We ran DFT-PBEsol on Co$_{3}$Cu$_{3}$Ni$_{2}$ in Pmm2, #25 (on the lattice of Co3Pd3Ni2) and found that its calculated electronic band gap is 0.00 eV.
We ran SevenNet-l3i5 (machine-learned potential) on BaMoS$_{3}$ in P6$_{3}$/mmc, #194 (-0.8% biaxial strain in the (11-20) plane) and found that its E(ε) − E(0) is 0.802 meV atom⁻¹ and its mean in-plane normal stress in the tension-positive convention is -0.717 GPa.
When gamma-CuI in F-43m is calculated with DFT-PBEsol (remark: without LO-TO splitting), the top zone-centre optical mode is 145 cm^-1. In the lab, it shows a highest zone-centre phonon of 133 cm⁻¹ (single crystal, 80 K, Raman).
We ran PET-OMat-S (machine-learned potential) on ordered In$_{0.5}$Ga$_{0.5}$Sb$_{0.5}$P$_{0.5}$ in R3m, #160 and found that its atomic volume is 28.3 Å³/atom.
We ran DFT-r2SCAN on Li4Ag2ZnGe in R3m (remark: doubtful: it includes the strain energy of another functional's geometry) and found that its formation energy from the elements is -0.26 eV/atom.
We ran SevenNet-0+D3(BJ) (machine-learned potential) on YAlO3 in Imma and found that its lowest optical phonon frequency at Γ (imaginary shown as negative) is 110.4 cm^-1.
We ran DFT-r2SCAN on sodium hexafluorogallate in Fm$\bar{3}$m, #225 and found that its calculated density is 3.247 g/cm³, its mean nearest-neighbor separation is 2.099 angstrom, its a-axis lattice constant is 8.026 angstrom and its average distance from the Ga site to its 6 nearest neighbors is 1.883 angstrom.
When Ga2AlAs3 in P3m1 (+2.4% biaxial strain in the (0001) plane, other dimensions held) is calculated with DFT-PBEsol, the harmonic mean of the directional hole effective masses is 0.146 m0, the E(ε) − E(0) is 13.19 meV atom⁻¹ and the mean in-plane normal stress in the tension-positive convention is 3.788 GPa.
We ran DFT-PBE on CoF$_{4}$Li in P2$_{1}$/c, #14 (+2% uniaxial strain along [010], other dimensions held) and found that its largest local magnetic moment (spin contribution) is 3.021 μB, its E(ε) − E(0) is 0.487 meV atom⁻¹ and its uniaxial stress (+ tensile, − compressive) is 1.548 GPa. In the lab, unstrained CoF4Li (P21/c) shows an ordered moment of 3.62 μB (for Co, 2 K, neutron powder diffraction).
We ran GLLB-SC on titanium dioxide in P3$_{1}$21, #152 (+3.6% biaxial strain in the (0001) plane) and found that its calculated minimum direct band gap is 5.774 eV. Experimentally, unstrained TiO2 (anatase, I41/amd) has a smallest direct gap of 3.5 eV.
When AsGeO$_{3}$ in Fm$\bar{3}$m, #225 is calculated with SCAN (remark: doubtful), the electron effective mass is 0.24 m0.
We ran DFT-PBE on TaNbPt6 in P4/mmm and found that its formation energy from the elements is -0.53 eV/atom.
When SnCdO2 in Cmc21 is calculated with DFT (LDA) (remark: doubtful: the gap is so narrow that the bands may be inverted), the electron effective mass is 0.24 m0.
When SrZn2Sb2 in P-3m1 (at 4 GPa) is calculated with DFT-PBEsol, the (V − V$_{0}$)/V$_{0}$ is -6.854 %.
When zinc silicon nitride in R3m, #160 is calculated with PBE+D4, the calculated electronic band gap is 0.92 eV.
We ran PET-OMat-S (machine-learned potential) on a two-dimensional (2D) nanosheet of gallium(II) sulfide (+1.2% biaxial strain in its plane) (remark: without LO-TO splitting) and found that its top zone-centre optical mode is 336 cm^-1.
We ran MS2 on B$_{2}$Fe$_{4}$MnP in I4/mcm, #140 and found that its calculated electronic band gap is 0.00 eV.
When Ag$_{2}$CoCu in P2/m, #10 (-1.6% biaxial strain in the (010) plane) is calculated with DFT-PBEsol, the longest Co bond length in the first coordination shell is 2.707 angstrom.
When Br$_{2}$H$_{8}$N$_{4}$Zn in C2/m, #12 (+2% biaxial strain in the (001) plane) is calculated with DFT (LDA), the calculated electronic band gap is 4.17 eV.
When TaNb2C3 in I4/mmm is calculated with DFT-PBE, the atomic volume is 11.3 Å³/atom.
When L10 CuNi in P4/mmm, #123 (-2.4% biaxial strain in the (001) plane) is calculated with DFT-r2SCAN, the atomic volume is 10.7 Å³/atom.
We ran DFT-PBE on BaO$_{6}$PbTi$_{2}$ in Pmm2, #25 (-3% biaxial strain in the (100) plane) and found that its a-axis lattice constant is 3.986 angstrom, its b is 7.551 angstrom, its length of lattice vector c is 4.469 angstrom, its calculated density is 6.621 g/cm³, its mean nearest-neighbor separation is 2.022 angstrom and its smallest first-neighbour distance of titanium is 1.766 angstrom.
When K$_{3}$NbO$_{9}$Ta$_{2}$ in P4/mmm, #123 is calculated with SCAN, the calculated electronic band gap is 2.00 eV.
We ran PET-OMat-S (machine-learned potential) on Hf2ZrTiN4 in Cm (+1.6% biaxial strain in the (001) plane) and found that its atomic volume is 11.6 Å³/atom.